First-principles data

compound  space group  system  method  remark  result  lab value
barium sulfide  P63/mmc  uniaxial strain ∥ [1-100]: +1.6%  PBE+D3  -  lowest optical phonon frequency at Γ (imaginary shown as negative) 47.85 cm-1  -
zirconium disulfide  P63/mmc  -  GFN1-xTB (tight binding)  doubtful: it relaxed to a cell whose proportions differ from the given one's by over 8%  energy relative to the Fm-3m phase 196.6 meV atom⁻¹  -
copper indium oxide  P4mm  external pressure of 6 GPa  SevenNet-0 (machine-learned potential)  doubtful  cell volume per atom 11 Å^3/atom  CuInO2 (R-3m) at ambient pressure: volume 13.60 Å³/atom (diffraction)
CoCu3Al3  Imm2  +2.25% biaxial strain in the (100) plane  PBEsol  -  lattice parameter a 2.721 Å; lattice parameter b 3.498 Å; cell length c 18.62 Å; D_calc 6.195 g/cm^3; average nearest-neighbor distance 2.501 Å; minimum first-shell distance around Co 2.422 Å  -
V3Al2C  P4132  -  PBE  -  magnetization M 0.0 μ_B/atom  -
RbPbI2Br  P4/mmm  external pressure of 1 GPa  PBE+D3  -  calculated energy gap 1.0 eV  -
Bi2SeS2  -  2D sheet  HSE06  -  calculated energy gap 1.9 eV  -
ordered Hf0.25Zr0.75O2  P-42m  -  MACE-MPA-0 (machine-learned potential)  -  cell volume per atom 12 Å^3/atom  -
cristobalite-type BAsO4  I-4  +1% uniaxial strain along [110]  PET-OMAD-S+D3(BJ) (machine-learned potential)  -  lowest optical phonon frequency at Γ (imaginary shown as negative) 208.6 cm-1  -
CuNi2O4  Fd-3m  +1.6% equibiaxial strain in (001)  MACE-MPA-0 (machine-learned potential)  -  cell volume per atom 10 Å^3/atom  -
In4NAsSb2  R3m  -  PBE  doubtful: it includes the strain energy of another functional's geometry  ΔEf 0.2 eV atom⁻¹  -
perovskite potassium magnesium fluoride  -  -  r2SCAN  -  cell volume per atom 13 Å^3/atom  volume 12.67 Å³/atom (diffraction)
PbRu2SnO6  P4/mmm  -  PBE  -  magnetization M 0.3 μ_B/atom  -
Mg2CrIr5B2  P4/mbm  -  PBE  -  magnetization M 0.0 μ_B/atom  -
WMoTe4  -  sheet  PBE  -  average nearest-neighbor distance 2.731 Å; height difference Δz between the highest and lowest atoms 3.618 Å; lattice parameter a 3.548 Å; lattice parameter b 6.145 Å; average distance from the Te site to its 3 nearest neighbors 2.733 Å  -
Al3As2Sb  I-4m2  -  r2SCAN  -  lattice parameter a 4.136 Å; cell length c 17.51 Å; D_calc 3.908 g/cm^3; average nearest-neighbor distance 2.509 Å  -
rock-salt AgCl  Fm-3m  on the lattice of NaCl  PBE  without LO-TO splitting  maximum zone-center phonon frequency (no LO-TO splitting) 70 cm-1  unstrained AgCl (Fm-3m): highest zone-centre phonon 119 cm⁻¹ (25 K, far-infrared reflection)
6H-ZnS  P63mc  started as P63mc (form 1)  LDA  -  cell volume per atom 19 Å^3/atom  ZnS (4-layer polytype, P63mc): volume 19.81 Å³/atom (diffraction)
CdZnO2  P3m1  -  MACE-MPA-0 (machine-learned potential)  -  cell volume per atom 15 Å^3/atom  -
Rb2Ge2H5Br  P4/mmm  -  PBE  doubtful  density of states within about 0.2 eV of the Fermi energy 0.047 states/eV per atom  -
15R-silicon carbide  -  -  MACE-MPA-0 (machine-learned potential)  -  ΔEf -0.3 eV atom⁻¹  formation enthalpy -65.6 kJ/mol (15R, 298 K)
zinc oxide  P42/mnm  +2% axial strain along [001] at fixed cross-section  SevenNet-l3i5 (machine-learned potential)  -  lowest optical phonon frequency at Γ (imaginary shown as negative) 54.58 cm-1  -
ZrMo3N4  Cmmm  -  PET-OMat-S (machine-learned potential)  -  ΔEf -0.6 eV atom⁻¹  -
SrPbTi2O6  Fm-3m  -  SevenNet-l3i5 (machine-learned potential)  -  cell volume per atom 12 Å^3/atom  -
ordered HgS0.5Te0.5  R3m  uniaxial strain ∥ [11-20]: +0.75%  Stillinger-Weber (force field)  -  strain-induced change in total energy 0.198 meV atom⁻¹; stress along the uniaxial loading direction (positive for tension) 0.311 GPa  -
CoPtPdNi  P4mm  -  PET-OMat-S (machine-learned potential)  -  VRH shear modulus G 83.54 GPa; aggregate Young's modulus Y (VRH) 215.4 GPa; elastic stiffness coefficient c11 316.1 GPa; elastic stiffness coefficient c12 79.16 GPa; elastic stiffness coefficient c13 130.4 GPa; elastic stiffness coefficient c33 226.1 GPa  -
germanium nitride  I-43d  -  RPBE  doubtful: it includes the strain energy of another functional's geometry  ΔEf 0.2 eV atom⁻¹  Ge3N4 (phase not stated): formation enthalpy -65.3 kJ/mol (298 K)
ordered InSe0.5S0.5  Pmn21  external pressure of 2 GPa  LDA  -  hole eff. mass (directional harmonic avg.) 0.313 mₑ  -
YZnIn  Imma  uniaxial strain ∥ [010]: -3%  PBEsol  -  density of states within about 0.2 eV of the Fermi energy 0.858 states/eV per atom  -
InGaP2  Pmc21  -  PET-OMat-S+D3(BJ) (machine-learned potential)  -  ΔEf -0.3 eV atom⁻¹  -
tetragonal palladium sulfide  -  external pressure of 12 GPa  LAK  -  calculated min. direct gap 0.462 eV  PdS (P42/m): band gap 1.6 eV (approximate, n-type)
WRe  Cmmm  -1% biaxial strain in the (100) plane  EAM (force field)  -  strain-induced change in total energy 4.432 meV atom⁻¹; mean biaxial stress (tension positive) -4.862 GPa  -